First-principles data

MnInO3 (No. 9), double counting: following, kelvin: 600; PBEsol+DMFT at 600 K; magnetic-ion contribution to the states at the poorer edge of that gap: 62 %
PrMn2Sb3O12 (P2); DFT (r2SCAN) (remark: 4f moments left out); net magnetic moment μ: 0.0 μB/atom
PdBi (No. 141); DFT (r2SCAN); cell volume per atom: 22 Å^3/atom [experiment: PdBi (P63/mmc): volume 22.04 Å³/atom (diffraction)]
LuHfTaO6 (No. 7); hybrid DFT (HSE06); calculated energy gap: 5.5 eV
YScO3 (No. 73); DFT (r2SCAN); density: 4.51 g/cm³; decomposition energy (negative if stable): 38 meV/atom; atomisation energy per atom: 7.16 eV atom⁻¹ [experiment: YScO3 (perovskite, Pnma): density 4.931 g/cm³ (from unit-cell volume)]
NaCu4S4 (P-3m1); DFT (r2SCAN); cell volume per atom: 17 Å^3/atom
Ac2CoReO6 (No. 14); DFT (r2SCAN); ΔEf: -2.6 eV atom⁻¹
ZnP2 (No. 33); PBEsol, Reuss's bound at 300 K; PBEsol Reuss bulk modulus KR at 300 K: 75 GPa [experiment: ZnP2 (P43212): bulk modulus 62.91 GPa (listed as experimental)]
BaIn2As2 (No. 10); hybrid DFT (HSE06); calculated smallest direct gap: 0.70 eV
NaSiAsO5 (No. 1); DFT (r2SCAN); calculated energy gap: 3.4 eV
Rb2CrCl4 (No. 64); r2SCAN+U; calculated smallest direct gap: 1.50 eV
CdTiO3 (No. 161), gap: HSE06, wavelength: 589, thickness: 500; r2SCAN with independent particles and HSE06's gap; high-frequency dielectric constant ε∞ in the independent-particle approximation: 5.18
CoMn2O6 (No. 136); DFT (r2SCAN); density: 5.46 g/cm³; decomposition energy (negative if stable): 22 meV/atom; atomisation energy per atom: 4.82 eV atom⁻¹
ScCr2AsO8 (Imm2); DFT (r2SCAN); net magnetic moment μ: 0.3 μB/atom
tetragonal CsAuI3 (No. 139); DFT (r2SCAN); ΔEf: -0.8 eV atom⁻¹
KAlO2 (P41212); DFT (r2SCAN); ΔEf: -2.8 eV atom⁻¹ [experiment: KAlO2 (Pbca): formation enthalpy -1141 kJ/mol (298 K)]
CsAlGeSe4 (I222); DFT-PBE; density: 3.49 g/cm³; decomposition energy (negative if stable): -80 meV/atom; atomisation energy per atom: 3.46 eV atom⁻¹
MgBeF4 (No. 63); r2SCAN0; cell volume per atom: 11 Å^3/atom
GdIr (No. 225); DFT (r2SCAN); density: 12.62 g/cm³; atomisation energy per atom: 6.00 eV atom⁻¹; DOS at EF: 0.11 per eV per atom
BiAl4Se5 (No. 38); r2SCAN+rVV10 (remark: the crystal is unstable); energy to release solid Se: 1.62 eV per Se atom
H30Si14C6O25 (No. 148); DFT (r2SCAN); cell volume per atom: 15 Å^3/atom
ScTaCrB6 (Pmma); DFT-PBE; max. atomic moment: 1.02 μB; magnetization: 0.00 T; Fermi-level spin polarization magnitude: 0.0 %; energy change from FM to the most stable non-FM ordering: -17 meV per magnetic atom
CrO2F2 (No. 14); r2SCAN+rVV10; net magnetic moment μ: 0.0 μB/atom
Li2MnCl4 (Fd-3m), double counting: following, kelvin: 600; PBEsol+DMFT at 600 K; DMFT magnetic-ion character of the band-edge states (lesser of the two edge values, 0 if there is no gap or a broad band defines it): 49 %; average long-lived magnetic moment of the Mn atoms from DMFT: 4.8 μB